Computed values

Compound & Symmetry & System & Method & Remark & Result & lab value \\
\hline
HfAg3S4 & P-43m, no. 215 & Sc_Hf defect, 1 in 4 & PBEsol & - & substitution energy 1.03 eV & - \\
HgGa4Sb4Te(11-20) & R3m, no. 160 & 4.4 Å film & SevenNet-l3i5 (machine-learned potential) & - & surface energy γ 0.27 J/m^2 & - \\
LiNbO3-type zinc metatitanate & R3c, no. 161 & Ta_Ti defect, 1 in 14 & PBEsol & - & M_tot per cell 0.993 μ_B; largest single-site spin moment (m_max) 0.097 μ_B & - \\
Zr2Co3Al(10-10) & P63/mmc, no. 194 & 8.7 Å film & HSE03 & - & calculated band gap E_g 0.00 eV & - \\
ordered Cd0.5Zn0.5S & Pmm2, no. 25 & V_Cd⁰ defect (site 2 of 2), 24-atom cell & PBEsol & doubtful & M_tot per cell 0.446 μ_B; largest single-site spin moment (m_max) 0.067 μ_B & - \\
Bi3O5 & P-1, no. 2 & Sn_Bi defect (site 1 of 4), 1 in 12 & M06-SX & doubtful & calculated widest band gap in the vicinity of the Fermi level 1.254 eV & - \\
ordered Mg0.4Cd0.2Zn0.4O & C2, no. 5 & V_Mg⁰ defect, 30-atom cell, from the pure elements & HSE06 & doubtful: it includes the strain energy of another functional's geometry & formation energy 9.56 eV & - \\
CdB2GeO6 & R-3, no. 148 & Si_B defect, 1 in 8 & r2SCAN & - & substitution energy 2.47 eV & - \\
Cd4Zn4S5Te3 & P3m1 & neutral Te vacancy (next to 1 Cd and 3 Zn), 48-atom cell & TASK & - & calculated widest band gap in the vicinity of the Fermi level 1.153 eV; calculated occupied-unoccupied gap 1.153 eV & - \\
TaAl & P63/mmc, no. 194 & V_Ta⁰ defect, 36-atom cell, Ta-rich & PET-OMAD-S (machine-learned potential) & - & formation energy 2.76 eV & - \\
Ba2In2O5 & P4/mmm & - & DSH & - & calculated widest band gap in the vicinity of the Fermi level 2.341 eV; calculated occupied-unoccupied gap 2.341 eV & Ba2In2O5 (Ima2): optical gap 2.94 eV (at an unstated temperature, by diffuse reflectance spectroscopy, on a polycrystal) \\
MnFe4PtNi4 & P4mm & (110) surface, 7.2 Å film & HSE06 & - & work function Φ 4.42 eV & - \\
CoNi2Ga3 & P4/mmm, no. 123 & - & SevenNet-0 (machine-learned potential) & - & arithmetic mean of the Voigt and Reuss shear moduli 29.71 GPa; E_Hill 83.87 GPa; elastic stiffness coefficient c11 167.4 GPa; elastic stiffness coefficient c12 153.6 GPa; elastic stiffness coefficient c13 150.4 GPa; elastic stiffness coefficient c33 177.7 GPa & - \\
VTa3NbC5 & R3m, no. 160 & neutral antisite vanadium on the Nb sublattice, 40-atom cell & r2SCAN & - & mean density of states in a window of roughly ±0.4 eV centred on E_F 0.376 states/eV per atom & - \\
MnRuCoGa & F-43m & (110) surface, 4.1 Å film & HISS & - & mean density of states in a window of roughly ±0.2 eV centred on E_F 0.316 states/eV per atom; spin polarization near E_F -9.56 %; largest single-site spin moment (m_max) 4.481 μ_B & - \\
VZnGa2 & - & film with its surfaces parallel to the (100) planes, about 9 Å thick, with Nb for the outermost V & vdW-DF-C09 & - & mean density of states in a window of roughly ±0.2 eV centred on E_F 0.738 states/eV per atom; spin polarization near E_F 0.39 %; largest single-site spin moment (m_max) 0.254 μ_B & - \\
IrIn2(101) & I4/mcm, no. 140 & 4.3 Å film & PBEsol & - & surface energy γ 1.01 J/m^2 & - \\
MgScZn3 & P21/m, no. 11 & V_Zn⁰ defect (9-fold site), 40-atom cell, from the pure elements & SevenNet-l3i5 (machine-learned potential) & - & formation energy 0.87 eV & - \\
TaW & P-1, no. 2 & Zr_Ta defect (site 3 of 4), 1 in 16 & r2SCAN & - & a-axis length 5.368 angstrom; lattice constant b 5.610 angstrom; c-axis lattice parameter 9.534 angstrom; doped-site bond distance d_avg, averaged over the 14 nearest neighbours 3.020 angstrom; relative change in volume per atom 0.614 % & - \\
Mg2InN & R-3m, no. 166 & V_In⁰ defect, 28-atom cell, from the pure elements & SevenNet-0 (machine-learned potential) & - & formation energy 0.09 eV & - \\
Ta2TiC2Si & I4mm, no. 107 & V_Si⁰ defect, 30-atom cell, from the pure elements & HSE06 & doubtful: it includes the strain energy of another functional's geometry & formation energy 1.66 eV & - \\
TiNi2Si6 & P-3m1 & (10-10) surface, 9.6 Å film & r2SCAN & - & surface energy γ 1.53 J/m^2 & - \\
SrScCuSSe2(110) & Cmcm, no. 63 & 11.2 Å film & HSE06 & - & calculated smallest direct gap 2.195 eV & - \\
TiPt2Ga(10-10) & P63/mmc, no. 194 & 10.9 Å film & WC & - & work function Φ 4.36 eV & - \\
CaIr2GaSi(100) & P4/nmm, no. 129 & 8.2 Å film & HSE06 & - & mean density of states in a window of roughly ±0.2 eV centred on E_F 0.303 states/eV per atom & - \\
ScNbPd6 & P4/mmm & Ni substituting for Pd (next to 4 Nb and 8 Pd), 1 in 24 & r2SCAN & - & mean density of states in a window of roughly ±0.4 eV centred on E_F 0.442 states/eV per atom & - \\
ordered GaAs0.375Sb0.625 & P1, no. 1 & V_As⁰ defect (site 1 of 3), 32-atom cell, from the pure elements & r2SCAN & - & formation energy 3.06 eV & - \\
MgSc3Zn(001) & Cmcm, no. 63 & 9.4 Å film & PBEsol & - & mean density of states in a window of roughly ±0.2 eV centred on E_F 1.299 states/eV per atom & - \\
La5Pd2Al & Fmmm & In substituting for Al, 1 in 4 & HSE06 & - & mean density of states in a window of roughly ±0.4 eV centred on E_F 0.869 states/eV per atom & - \\
SrAgBiSe3(010) & P21/m, no. 11 & 10.4 Å film & LDA & - & CBM depth below vacuum 4.22 eV & - \\
Ba2SrCl6 & P-62m, no. 189 & - & HSE06 & - & a-axis length 8.044 angstrom; c-axis lattice parameter 4.508 angstrom & - \\
LaCrCl2F4 & I4/mmm, no. 139 & - & RS-DDH & - & calculated band gap E_g 5.76 eV & - \\